Q: What does r2SCAN+rVV10 give for Bi2Ge3Te6 (R-3m)?
A: The computed band gap is 0.66 eV.
When it is measured, the band gap is 0.24 eV (0 K, intrinsic conductivity against temperature).

Task: estimate the HSEsol result for BaAgSb (P63/mmc).
Answer: computed band gap 0.44 eV

Task: estimate the HSE06 result for CsPaO3 (Pm-3m).
Answer: computed band gap 4.78 eV

Q: What does HSE06 give for PbBiO2F (Pnma)?
A: The computed band gap is 3.93 eV.

Q: What does DD-r2SCANH with spin-orbit coupling give for ThHfTi2O8 (I-4)?
A: The computed band gap is 5.38 eV.

Task: estimate the HSE06 result for KLa4BiSe8 (I-4).
Answer: computed band gap 2.31 eV

Q: What does r2SCAN+rVV10 give for Ag3Au5S4 (P1)?
A: The computed band gap is 0.06 eV.

Task: estimate the HSE06 result for spinel MgIn2Se4.
Answer: computed band gap 1.83 eV